First-principles data

## GeSi5 (space group I-4m2, No. 119), at p = 1 GPa
GFN1-xTB (tight binding) results
remark: without LO-TO splitting
maximum zone-center phonon frequency (no LO-TO splitting): 450 cm-1

## MgAl2H8, sheet
PET-OMat-S (machine-learned potential) results
remark: without LO-TO splitting
maximum zone-center phonon frequency (no LO-TO splitting): 2031 cm-1

## BiMnO2S (space group P4mm, No. 99)
MACE-MPA-0 (machine-learned potential) results
remark: doubtful: it relaxed to a cell whose proportions differ from the given one's by over 8%; without LO-TO splitting
maximum zone-center phonon frequency (no LO-TO splitting): 502 cm-1

## FeMn5Sn2 (space group Amm2, No. 38)
PET-OMat-S (machine-learned potential) results
remark: without LO-TO splitting
maximum zone-center phonon frequency (no LO-TO splitting): 271 cm-1

## CaHfO2S (space group P4/mmm, No. 123)
SevenNet-l3i5 (machine-learned potential) results
remark: without LO-TO splitting
maximum zone-center phonon frequency (no LO-TO splitting): 487 cm-1

## Hg2Te3Zn (space group Imm2, No. 44), (010) in-plane biaxial strain of -0.75%
LDA results
remark: without LO-TO splitting
maximum zone-center phonon frequency (no LO-TO splitting): 184 cm-1

## BiGaO4 (space group P3121, No. 152)
SevenNet-l3i5 (machine-learned potential) results
remark: without LO-TO splitting
maximum zone-center phonon frequency (no LO-TO splitting): 673 cm-1

## CLi2O3 (space group C2/m, No. 12)
PBE results
remark: without LO-TO splitting
maximum zone-center phonon frequency (no LO-TO splitting): 1447 cm-1
measured: CLi2O3 (C2/c): highest zone-centre phonon = 1468 cm⁻¹ (powder, ATR infrared spectroscopy)